Calculated properties

Crystal; Space group; Case; Method; Remark; Result; experimental value
Ir3Rh; P-6m2, No. 187; -; PBEsol; -; near-Fermi-level density of states (DOS, window half-width ≈ 0.2 eV) 1.292 states/eV per atom; -
Ti2O3; P-3m1, No. 164; -; PBEsol; -; lowest ω_opt(Γ) (< 0 if imaginary) 129.7 cm⁻¹; -
rock-salt LiF; -; -; PBEsol; doubtful; directionally averaged hole effective mass (harmonic mean) 2.291 mₑ; -
Nb3VN4; P-6m2, No. 187; -; LDA; -; near-Fermi-level density of states (DOS, window half-width ≈ 0.2 eV) 0.278 states/eV per atom; -
Rb2PtSi2; P-3m1, No. 164; -; r²SCAN; doubtful: the gap is so narrow that the bands may be inverted; effective mass of electrons 0.19 mₑ; -
AgPt; P4/mmm, No. 123; -; PBEsol; -; bulk modulus B 191 GPa; -
hexagonal Na3Sb; P63/mmc; +2% biaxial strain in the (0001) plane; PET-OMat-S (machine-learned potential); -; volume 31.0 Å³/atom; unstrained Na3Sb (P63/mmc): volume = 29.48 Å³/atom (diffraction)
ordered Hg0.5Zn0.5S0.5Se0.5; P3m1, No. 156; -; PBEsol; -; "elastic stiffness coefficient c44 18.00 GPa; Hill-averaged Poisson ratio 0.348; polycrystalline longitudinal elastic wave velocity vl 3.607 km/s; polycrystalline transverse sound velocity 1.739 km/s; elastic Debye temperature θD 202.4 K"; -